[DFT-PBE] Ta2WMo2 (100) [C2/m], 6.5 Å thin film: work function = 4.03 eV
[DFT (LDA)] hcp magnesium (0001), 12.8 Å thin film: work function = 3.84 eV; vs measured: work function 3.84 eV (hcp, (0001) face)
[DFT-r2SCAN] RuNiAl2 [P4/mmm], (110) surface, 8.4 Å film: work function = 4.87 eV
[DFT (LDA)] graphite (carbon) [P6_3/mmc], 2D sheet, number of layers: 1: work function = 4.48 eV; vs measured: C (P63/mmc): work function 4.8 eV (film, 7 layers, Kelvin probe force microscopy in ultra-high vacuum)
[DFT-PBE] HfTaTe4, scandium atom occupying a hafnium lattice site (ScHf) in a sheet, 16.7% Sc doping: work function = 4.52 eV
[PW91] MnRh [Pm-3m], (110) surface, 8.5 Å film: work function = 4.29 eV
[DFT-r2SCAN] rock-salt scandium monoselenide (001) [Fm-3m], 5.4 Å thin film: work function = 3.31 eV
[DFT-PBE] HfZrNi2Sn2 (11-20) [R3m], 6.5 Å thin film: work function = 4.25 eV